Calculated properties

| compound | symmetry | case | functional | remark | result | observed |
|---|---|---|---|---|---|---|
| NbNi | No. 129 | - | WC | - | density of states within about 0.2 eV of the Fermi level 0.757 states/eV per atom; mean Fermi velocity 3.391 10⁵ m/s | - |
| MoZr3 | No. 71 | - | PET-MAD-S 1.6 (machine-learned potential) | - | volume 21 Å³ per atom | - |
| Ga4InSb3Te3 | No. 25 | - | DFT-r2SCAN | - | density 5.385 g/cm³; mean distance to the nearest neighbour 2.641 Å; lattice constant a 4.335 Å; lattice constant b 13.03 Å; lattice constant c 6.232 Å; mean distance from Ga to its 4 nearest neighbours 2.658 Å | - |
| Cs3Ag3P2 | R-3m | - | PBEsol+D3 | - | hole mass (harmonic mean over directions) 1.207 m_e | - |
| BaMg2Zn2 | No. 12 | - | DFT-PBEsol | - | lowest optical phonon at the zone centre (negative if imaginary) 75.17 cm⁻¹; electron-phonon coupling constant λ 0.648; electrons' mean free path at 300 K 4.584 nm | - |
| wakefieldite (yttrium orthovanadate) | - | - | DFT-PBEsol | - | mean lattice thermal conductivity at 300 K 8.571 W/(m K); lattice thermal conductivity across the c axis at 300 K 7.544 W/(m K); lattice thermal conductivity along the c axis at 300 K 10.62 W/(m K); mean lattice thermal conductivity at 300 K with a single isotope of each element 8.579 W/(m K) | thermal conductivity 7 W/(m K) (single crystal, along a, undoped, approximate literature average), thermal conductivity 8.9 W/(m K) (in the basal plane, 295 K, quasi-one-dimensional flash method), thermal conductivity 9.5 W/(m K) (single crystal, along c, undoped, approximate literature average) |
| ordered Nb3Al0.5Ga0.5 | No. 200 | - | DFT-r2SCAN | - | theoretical band gap 0.0 eV | - |
| AsIn6N2P3 | No. 156 | - | MACE-MPA-0 (machine-learned potential) | - | elastic constant C44 21.30 GPa; Poisson's ratio (Hill average) 0.333; Vickers hardness (empirical estimate) 3.896 GPa; longitudinal speed of sound in a polycrystal 4.415 km/s; transverse speed of sound in a polycrystal 2.209 km/s; elastic Debye temperature 258.8 K | - |
| HfInZr | No. 194 | - | DFT-HSE06 | - | volume 22 Å³ per atom | - |
| InScSe2 | No. 194 | -2% biaxial strain in the (0001) plane | PET-OMat-S (machine-learned potential) | - | lowest optical phonon at the zone centre (negative if imaginary) 35.61 cm⁻¹ | - |
| Ir2RhAl3 | Cmmm | +2% biaxial strain in the (001) plane | DFT-HSE06 | - | theoretical band gap 0.0 eV | - |
| Nb3NiPd2Ti6 | No. 65 | +3.38% shear strain between [100] and [001] | r²SCAN+rVV10 | - | density of states within about 0.4 eV of the Fermi level 0.980 states/eV per atom; energy relative to the unstrained cell 3.650 meV/atom; shear stress 2.172 GPa | - |
| Fe2GaV | No. 123 | - | DFT-PBEsol | - | bulk modulus 242 GPa | - |
| MgSSe2Zn2 | No. 8 | - | r²SCAN+D3(BJ)-ATM | - | electron effective mass 0.18 electron masses | - |
| Ag4CaP2 | No. 65 | at 10 GPa | SOGGA | - | density of states within about 0.2 eV of the Fermi level 0.234 states/eV per atom | - |
| HfMgPt4Zn2 | No. 123 | - | MACE-MPA-0 (machine-learned potential) | - | volume 16 Å³ per atom | - |
| Pb6CdSe7 | I4/mmm | - | r²SCAN-L | - | formation energy -0.7 eV per atom | - |
| Cs3LaS6Y2 | No. 8 | on the lattice of Cs3LaSc2S6 | DFT-HSE06 | - | theoretical smallest direct gap 3.512 eV | - |
| AsB2P | No. 115 | - | GLLB-SC | - | theoretical band gap 1.6 eV | - |
| NbSn2 | I4/mcm | - | DFT-HSE06 | - | theoretical band gap 0.0 eV | NbSn2 (Fddd): band gap 0 eV (a metal, no gap) |
| K2MgTe2 | No. 72 | - | DFT-r2SCAN | - | hole mass (harmonic mean over directions) 1.806 m_e | - |
| Cu2HfSe5Sr2 | No. 12 | - | mTASK | - | theoretical band gap 0.6 eV | - |
| B4Zr3 | No. 71 | - | DFT-HSE06 | - | density of states within about 0.2 eV of the Fermi level 0.330 states/eV per atom; shear modulus (Hill average) 189.4 GPa; Young's modulus (Hill average) 436.2 GPa; Poisson's ratio (Hill average) 0.152; longitudinal speed of sound in a polycrystal 8.584 km/s; transverse speed of sound in a polycrystal 5.500 km/s | - |
| Mg4ZnSe5 | R-3m | - | DFT-r2SCAN | - | density 4.593 g/cm³; mean distance to the nearest neighbour 2.714 Å; lattice constant a 3.849 Å; lattice constant c 47.12 Å; mean distance from the Se site to its 6 nearest neighbours 2.721 Å | - |
| V2MoO8 | Cmm2 | -1% biaxial strain in the (001) plane | DFT-PBEsol | - | lowest optical phonon at the zone centre (negative if imaginary) -112.4 cm⁻¹; mean electronic relative permittivity 6.143; long-wavelength refractive index (mean over directions) 2.478 | - |
| AlTa | No. 194 | - | DFT-r2SCAN | - | density of states within about 0.2 eV of the Fermi level 0.441 states/eV per atom; mean Fermi velocity 6.186 10⁵ m/s; shear modulus (Hill average) 103.4 GPa; Young's modulus (Hill average) 257.0 GPa; elastic constant C11 297.0 GPa; elastic constant C12 125.0 GPa | - |
| Ba3Sr2N2S2 | Cm | - | DFT-HSE06 | - | bulk modulus 41 GPa | - |
| HfSnZr | No. 107 | - | DFT-PBEsol | - | phonon-limited resistivity at 300 K 43 μΩ cm | - |
| HfSiZr | No. 129 | - | PET-OMat-S (machine-learned potential) | - | formation energy -0.6 eV per atom | - |
| Heusler Ag2InLa | - | - | PET-OMAD-S (machine-learned potential) | without LO-TO splitting | highest zone-center phonon 130 cm⁻¹ | - |
| S3SeSn2Zn2 | No. 8 | - | DFT-PBEsol | - | static dielectric constant 15 | - |
| CNTi3V | No. 44 | - | DFT-r2SCAN | - | lattice constant a 4.039 Å; lattice constant b 4.221 Å; lattice constant c 8.740 Å; density 4.916 g/cm³; mean distance to the nearest neighbour 2.025 Å | - |